First-principles data

crystal; symmetry; case; experimental value; theory; theoretical bandgap energy [eV]
CoFeCeGe2; I-4m2; +2% biaxial strain in the (001) plane; -; GGA-PBEsol; 0.00
ordered In0.75Al0.25P; R3m; -; In0.75Al0.25P (alloy, P63mc): band gap = 2.05 eV (nanostructure, 300 K, cathodoluminescence); GGA-PBEsol; 0.99